Calculated properties

| Compound | Symmetry | Case | Theory | Remark | Result | experiment |
|---|---|---|---|---|---|---|
| ordered Ca0.5Ba0.5ZrO3 | Amm2, orthorhombic | - | SevenNet-l3i5 (machine-learned potential) | without LO-TO splitting | highest zone-center phonon 742 cm-1 | - |
| ordered Ga0.6Al0.4P | Imm2, orthorhombic | - | rSCAN | doubtful | electron effective mass 0.36 m_e | - |
| L12 NiPt3 | Pm-3m, cubic | biaxial ε_∥ = -1.2%, (110) plane | PBE | doubtful | energy relative to the unstrained cell 5.098 meV/atom; mean in-plane stress, positive in tension -4.223 GPa | - |
| ordered Hg0.5Zn0.5S | R-3m, rhombohedral | - | SevenNet-0 (machine-learned potential) | - | lowest optical phonon at the zone centre (negative if imaginary) -90.08 cm⁻¹ | - |
| Al3V3N8 | P-6, hexagonal | - | r2SCAN | doubtful: it includes the strain energy of another functional's geometry | formation energy -1.09 eV/atom | - |
| Mn3Co3Sn2 | P-4m2, tetragonal | - | rSCAN | - | magnetic moment 1.87 μB/atom | - |
| MgSn5O6 | P4mm, tetragonal | biaxial ε_∥ = +0.75%, (001) plane | r²SCAN+D3(BJ) | - | calculated band gap 0.68 eV | - |
| KNaNiF4 | I4mm, tetragonal | - | r2SCAN | - | largest spin moment on one atom 1.772 μB | - |
| KO3Cl | Pnma, orthorhombic | - | PBEsol | without LO-TO splitting | highest zone-center phonon 959 cm-1 | KO3Cl (P21/m): highest zone-centre phonon = 982 cm⁻¹ (Raman) |
| ordered Cd0.2Zn0.8O | I-4m2, tetragonal | - | r2SCAN | - | electron effective mass 0.14 m_e | - |
| Zn2SeTe | R3m | - | PBEsol | - | volume 25.2 Å³/atom | - |
| fcc Au | - | - | rSCAN | - | density of states within about 0.2 eV of the Fermi level 0.262 states/eV per atom; mean Fermi velocity 14.47 10⁵ m/s | - |
| ordered Ba2Hf0.5Zr0.5PbO6 | P4/mmm, tetragonal | - | SevenNet-0 (machine-learned potential) | - | volume 15.7 Å³/atom | - |
| ordered W0.75Mo0.25S1.5Se0.5 | P3m1, trigonal | +3% strain applied along the [11-20] axis | PBE+D3(BJ) | - | electron effective mass 0.64 m_e | - |
| Ga7AlP8 | P3m1 | -1% biaxial strain in the (0001) plane | PBEsol | - | strain normal to the (0001) plane 0.407 % | - |
| mohite (Cu2SnS3) | - | biaxial ε_∥ = +2.4%, (001) plane | PBE | - | energy relative to the unstrained cell 8.736 meV/atom; mean in-plane stress, positive in tension 2.872 GPa | - |
| sphalerite ZnTe | - | -1.5% biaxial strain in (001), no Poisson relaxation | WC | - | calculated smallest direct gap 1.333 eV | unstrained ZnTe (F-43m): band gap = 2.3 eV (300 K) |
| Ir2GaSb | P-6m2 | - | PBE | - | density of states within about 0.2 eV of the Fermi level 0.399 states/eV per atom; mean Fermi velocity 7.287 10⁵ m/s; shear modulus (Hill average) 60.18 GPa; Young's modulus (Hill average) 160.9 GPa; elastic constant C11 201.4 GPa; elastic constant C12 137.9 GPa | - |
| KScMg2F8 | Cm, monoclinic | - | WC | - | volume 13.1 Å³/atom | - |
| Fe3PtNi4 | P4/mmm, tetragonal | +1% strain applied along the [001] axis | MACE-MPA-0 (machine-learned potential) | - | energy relative to the unstrained cell 0.789 meV/atom; uniaxial stress, positive in tension 2.145 GPa | - |
| tetragonal AgGaS2 | - | biaxial ε_∥ = -2%, (001) plane | PBE | - | electron effective mass 0.14 m_e | - |
| Sc2GaN3 | P-3m1, trigonal | biaxial ε_∥ = +0.5%, (0001) plane | PBEsol | - | volume 10.6 Å³/atom | - |
| Sc2Ni3Ge5 | Ibam | - | PBE | - | magnetic moment 0.00 μB/atom | - |
| cubic CdS | F-43m, cubic | at 4 GPa | PET-MAD-S 1.6 (machine-learned potential) | - | volume 23.9 Å³/atom | CdS (F-43m) at ambient pressure: volume = 24.81 Å³/atom (diffraction) |
| ordered Ge0.25Si0.75 | P-4m2, tetragonal | biaxial ε_∥ = +3%, (100) plane | PBE | - | lowest optical phonon at the zone centre (negative if imaginary) 129.9 cm⁻¹ | - |
| TiW2CN2 | P-6m2 | - | r2SCAN | - | density of states within about 0.2 eV of the Fermi level 0.233 states/eV per atom | - |
| Pb4HfZrSn2O12 | Amm2 | +0.5% biaxial strain in the (100) plane | PBEsol | - | volume 14.1 Å³/atom | - |
| ZrSnS4 | P-3m1, trigonal | - | r²SCAN+D3(BJ) | - | lattice constant a 3.664 Å; lattice constant c 11.76 Å; density 4.109 g/cm³; mean distance to the nearest neighbour 2.566 Å | - |
| ordered SnS0.5Te0.5 | - | sheet, in-plane ε_xx = ε_yy = +1% | PBE | - | energy relative to the unstrained cell 1.824 meV/atom; mean in-plane stress, positive in tension 0.617 N/m | - |
| In3B2N5 | R3m, rhombohedral | - | r²SCAN+SOC | - | electron effective mass 0.11 m_e | - |
| Mg2Zn4SSe5 | P3m1 | +1.6% biaxial strain in the (0001) plane | PBE | - | energy relative to the unstrained cell 3.856 meV/atom; mean in-plane stress, positive in tension 1.568 GPa | - |
| Ca2Cd2SbAsI2 | Fmm2, orthorhombic | - | GLLB-SC | - | calculated smallest direct gap 2.464 eV | - |